Calculated properties

[TPSS] GeSi2N4 (P21/m, No. 11): calculated band gap = 3.62 eV
[AM05] InS (Fm-3m): calculated band gap = 0.00 eV [experiment: InS (orthorhombic, Pnnm): band gap 2.07 eV (4.2 K)]
[B3LYP] LiAg4Cl5 (P-1, No. 2): calculated band gap = 3.21 eV
[HSEsol] ordered Hf0.5Zr0.5Se2 (C2/m, No. 12) (remark: doubtful: the step to a band edge, which was taken from another method's bands, may not hold here): calculated band gap = 0.69 eV
[DFT-HSE06] α-cristobalite SiO2 (001) (P41212, No. 92), 10.7 Å thick: calculated band gap = 5.29 eV [experiment: bulk SiO2 (phase not stated): band gap 9.0 eV (indirect)]
[HSE06@PBE] MgZnSSe (11-20) (P3m1, No. 156), 10.1 Å thick: calculated band gap = 3.38 eV
[DFT-PBE] FeNiB2 (Pmn21), (010) surface, 5.1 Å film (remark: doubtful): calculated band gap = 0.00 eV
[AM05] Ni6AlSb (Pmm2): calculated band gap = 0.00 eV
[DFT-r2SCAN] Al3BAs4 (P-43m, No. 215): calculated band gap = 0.84 eV
[HSE06@PBE] AlBN2 (R3m, No. 160): calculated band gap = 4.49 eV
[DFT-HSE06] MnP, (100) film, about 8 Å thick: calculated band gap = 0.00 eV
[DFT-PBEsol] Li2TaNbO6 (R-3): calculated band gap = 2.86 eV
[revPBE+D3] In3PAsBi (C2, No. 5): calculated band gap = 0.00 eV
[HSE03] ordered Cd0.5Zn0.5O (11-20) (P3m1, No. 156), 6.8 Å thick: calculated band gap = 2.07 eV
[HSEsol] BaPbS2 (P21/c, No. 14): calculated band gap = 2.21 eV
[r2SCAN+D3(BJ)] W2SSe3 (C2/m): calculated band gap = 1.05 eV
[DFT (LDA)] MoPb2 (0001) (P6222, No. 180), 7.6 Å thick: calculated band gap = 0.00 eV
[PBE0@PBE] CdCl2 (P-4m2), sheet, 2 layers (remark: doubtful: the cell may not be fully relaxed): calculated band gap = 5.50 eV [experiment: bulk CdCl2 (phase not stated): band gap 6.7 eV (35 K, approximate, onset of interband transition above exciton peak, reflectance)]
[DFT (LDA)] YMnAl (100) (P4/nmm, No. 129), 8.4 Å thick: calculated band gap = 0.00 eV
[r2SCAN+D3(BJ)] CuP2 (110) (P21/c, No. 14), 3.5 Å thick: calculated band gap = 0.42 eV [experiment: bulk CuP2 (P21/c): band gap 1.51 eV (optical absorption edge at room temperature)]
[PBE+D4] Sb2SeTe2 (R3m), sheet, 1 layer: calculated band gap = 0.86 eV [experiment: bulk Sb2SeTe2 (alloy, R-3m): band gap 0.24 eV (300 K, infrared transmission)]
[DFT-PBEsol] AlGa2N3 (Imm2, No. 44): calculated band gap = 2.41 eV [experiment: AlGa2N3 (alloy, P63mc): band gap 4.09 eV (film, photoluminescence peak)]
[DFT-PBEsol] SrCH2O3Cl (C2/m, No. 12): calculated band gap = 3.60 eV
[DFT-PBE] Hf2ZrCN2 (I4/mmm): calculated band gap = 0.00 eV
[HSE06@PBE] rocksalt LiCl (110) (Fm-3m, No. 225), 7.2 Å thick: calculated band gap = 6.39 eV [experiment: bulk LiCl (rock-salt, Fm-3m): band gap 9.5 eV (approximate)]
[PW91] hcp Fe (11-20), 7.3 Å thick (remark: doubtful): calculated band gap = 0.00 eV [experiment: bulk Fe (Im-3m): band gap 0 eV (a metal, no gap)]
[DFT-PBEsol] RhCoAl2 (P4/mmm), (110) surface, 6.2 Å film: calculated band gap = 0.00 eV
[HSE06@PBE] Mo3S4Se2 (Cm, No. 8), free-standing 2D crystal, 2-layer-thick film: calculated band gap = 1.74 eV
[DFT-HSE06] Cd3SeTe2 (100) (I-4m2, No. 119), 4.5 Å thick: calculated band gap = 2.62 eV
[DFT-r2SCAN] GaAl2P2As (010) (Imm2, No. 44), 9.8 Å thick: calculated band gap = 1.20 eV
[DFT-PBEsol] Cs4Sb3AsP2 (Cm, No. 8): calculated band gap = 0.42 eV
[DFT-HSE06] ordered Ge0.25Si0.75 (P3m1, No. 156): calculated band gap = 0.96 eV